We ran PBE on Se substituting for N (site 4 of 6) in ordered In0.5Al0.5N (P3m1) (1 out of 18) and found that its lattice constant a is 3.372 Å, its lattice constant c is 16.82 Å, its mean distance from the doped site to its 4 nearest neighbours is 2.582 Å and its change in volume per atom is 4.087 %. We ran LDA on TaWS2Se2 (P3m1) and found that its density of states within about 0.4 eV of the Fermi level is 0.361 states/eV per atom. When a neutral Rh-on-Te antisite in RhTe2 (Pa-3) (24-atom cell) is calculated with PBEsol, the density of states within about 0.4 eV of the Fermi level is 0.627 states/eV per atom. When Bi1 S3 Sb3 Te3 (Cm) is calculated with HSE06@PBE, the calculated band gap is 0.5 eV. When Ga4 In2 La1 (Cmm2) is calculated with PBEsol, the volume is 22 Å³ per atom. When In3Al3SbP2As3 (P31m) is calculated with HSE06 (remark: doubtful: it includes the strain energy of another functional's geometry), the energy of mixing from InAlPAs and InAlSbAs in the P3m1 structure is -7.842 meV/atom. When ordered NaCl0.5Br0.5 (R-3m) is calculated with PET-OMAD-S (machine-learned potential), the volume is 24 Å³ per atom. We ran LDA on an ultrathin sheet of I1 O1 Y1 (P4/nmm) (3-layer-thick film) and found that its electron affinity is 3.1 eV. When the neutral Al vacancy in Ag1 Al1 (R-3m) (32-atom host supercell) is calculated with LDA+SOC, the density of states within about 0.4 eV of the Fermi level is 0.360 states/eV per atom. We ran PBEsol on the neutral Sb vacancy (site 1 of 5) in ordered Ga0.6In0.4Sb (R3m) (30-atom host supercell) and found that its mean outward shift of the defect site's first shell of neighbours is -0.581 Å and its largest shift of a host atom is 0.800 Å. We ran PET-MAD-S 1.6 (machine-learned potential) on Al1 Ti1 (C2/m) and found that its volume is 16 Å³ per atom. When C1 Zr1 (Immm) is calculated with PBEsol, the volume is 13 Å³ per atom. When C1 Zr1 (Fm-3m) is measured, the volume is 12.98 Å³/atom (298 K, diffraction). We ran PET-OMat-S+D3(BJ) (machine-learned potential) on Cd1 Pb1 Te2 (R3m) and found that its formation energy is -0.1 eV per atom. We ran PBEsol on Fe5Ni (Cmmm) (remark: without LO-TO splitting) and found that its highest zone-center phonon frequency is 332 cm⁻¹. When Al1 As1 Ga3 P3(010) surface (Cm) (3.9 Å thick film) is calculated with PBE, the electron affinity is 3.7 eV. When In substituting for Si (4-fold site) in ordered Ge1.5Si1.5N4 (Imm2) (1 out of 6) is calculated with LDA (remark: doubtful), the net spin moment of the cell is 0.000 μB and the largest spin moment on one atom is 0.000 μB. When ordered Mg0.5Cd0.5Te(11-20) surface (R3m) (6.9 Å thick film) is calculated with PET-OMAD-S (machine-learned potential), the surface energy is 0.3 J/m². When Ag substituting for Co in Co1 H2 O2 (C2/m) (1 out of 6) is calculated with r²SCAN+rVV10 (remark: doubtful: the moment doesn't fit the electron count, so bands are partly filled on this k-mesh), the calculated widest gap near the Fermi level is 1.075 eV and the calculated gap between filled and empty levels is 0.000 eV. When AlInGa6N8 (P1) is calculated with PBEsol+D3 (remark: doubtful: it includes the strain energy of another functional's geometry), the energy of mixing from InGa3N4 and AlGa3N4 in the Cm structure is 0.782 meV/atom. We ran r²SCAN+rVV10 on Ge1 O4 Ti1(010) surface (Cmmm) (9.6 Å thick film) and found that its calculated band gap is 1.1 eV. We ran r2SCAN on Cd1 Mg1 O3 Zn1 (P1) and found that its volume is 13 Å³ per atom. We ran PBE0@PBE on the (11-20) surface of Tl3Cl2I (P-6m2) (4.6 Å film) and found that its calculated smallest direct gap is 4.494 eV. We ran PBE on the (10-10) surface of PdAu (R-3m) (4.9 Å film) and found that its calculated band gap is 0.0 eV. When neutral H in an interstitial position in ordered Al0.5Ga0.5N (P3m1) (36-atom host supercell, chemical potentials taken from the elemental phases) is calculated with PBE+D3(BJ) (remark: doubtful: it includes the strain energy of another functional's geometry), the formation energy is 3.3 eV.